Compound	Symmetry	Case	Method	Remark	EA [eV]	measured
La1 O4 Ta1(010) surface	Cmc2_1	15.0 Å thick film	vdW-DF-C09	-	2.90	-
BiSbSe3	R3m	sheet, 2 layers	LDA	doubtful	5.31	-
ordered In0.6Al0.4P(11-20) surface	R3m	8.1 Å thick film	PBEsol	-	4.15	-
S2 W1	-	neutral sulfur vacancy defect (Vac_S) in a sheet, supercell of 36 atoms	HSEsol	-	4.17	-
Cl2 Cu1 Li1(11-20) surface	P3m1	3.9 Å thick film	PBEsol+D3(BJ)	-	2.09	-
As1 Ga3 N1 P1(010) surface	Cm	3.7 Å thick film	vdW-DF-cx	-	3.46	-
CuPt-ordered Ga0.5In0.5As(11-20) surface	-	6.2 Å thick film	LDA	-	4.87	-
In1 P1(110) surface	-	4.2 Å thick film	PBEsol+D3(BJ)	-	3.72	electron affinity = 4.4 eV ((110) face, derived from the photoelectric threshold)
Al1 Cu2 In1 O4(11-20) surface	R-3m	7.7 Å thick film	PBEsol	-	4.19	-
CdI2-type SnSe2	-	isolated sheet, 2-layer	r2SCAN+rVV10	-	5.34	SnSe2 (P-3m1): electron affinity = 5.18 eV (n-type)
Sr1 Te1	-	slab cut parallel to the (110) plane, about 9 Å thick, with lead in place of the outermost strontium	HSE06	-	4.15	-
InBNSb	P3m1	(11-20) surface, 7.2 Å film	PBEsol	-	4.18	-
O1 Zn1(10-10) surface	-	8.4 Å thick film	HSE06@PBE	-	4.60	electron affinity = 4.6 eV (single crystal, (10-10) face, sputtered and annealed, extrapolated to time zero after annealing, ARUPS)
S1 Se1 Sn1	Cm	isolated sheet, layer count 1	HSE06	doubtful	4.98	-
Nb1 O4 Y1(001) surface	P2/c	7.9 Å thick film	WC	-	3.66	-
BaCdSbF	P4/nmm	(100) surface, 4.6 Å film	HSE06@PBE	-	2.66	-